compound	space group	case	functional	remark	formation enthalpy [eV/atom]	experiment
hexagonal tungsten monocarbide	-	-	r²SCAN+D4	-	-0.19	formation enthalpy -38 kJ/mol (298 K)
barium magnesium tetrafluoride (BaMgF$_{4}$)	No. 36	-	revPBE+D3	-	-3.69	-
gold monoselenide (AuSe)	No. 12	-	PET-OMATPES (a learned potential that was trained on r²SCAN), at its own relaxed structure and not DFT's	-	-0.13	formation enthalpy -8.36 kJ/mol, or -0.0433 eV per atom (with 3–5% of the gold replaced by silver, at 298 K, by solid-state galvanic cells)
BaCuSeF	No. 129	-	r²SCAN-L	-	-2.16	-
α-BaZn$_{2}$As$_{2}$	-	-	r²SCAN0	-	-0.92	-
antifluorite sodium monosulfide	No. 225	-	B3LYP	-	-1.32	formation enthalpy -373.2 kJ/mol (298 K)
jamesonite Pb$_{4}$FeSb$_{6}$S$_{14}$	-	-	r²SCAN, corrected for spin-orbit coupling	-	-0.39	-
SrSn$_{2}$Se$_{4}$	No. 43	-	r²SCAN, corrected for spin-orbit coupling	it relaxed far from the starting structure	-0.95	-
Cr$_{5}$B$_{3}$	No. 140	-	AM05	-	-0.48	formation enthalpy -248.9 kJ/mol (tetragonal, 298 K)
alpha-diplatinum silicide	-	-	MS2	-	-0.63	formation enthalpy -190 kJ/mol (298.15 K, calorimetry)
rock salt calcium monoselenide	-	geometry optimized at the r²SCAN+rVV10 level	RPA	-	-2.29	formation enthalpy -368.4 kJ/mol
hexagonal ReB2	P63/mmc	-	r²SCAN, corrected for spin-orbit coupling	-	-0.43	-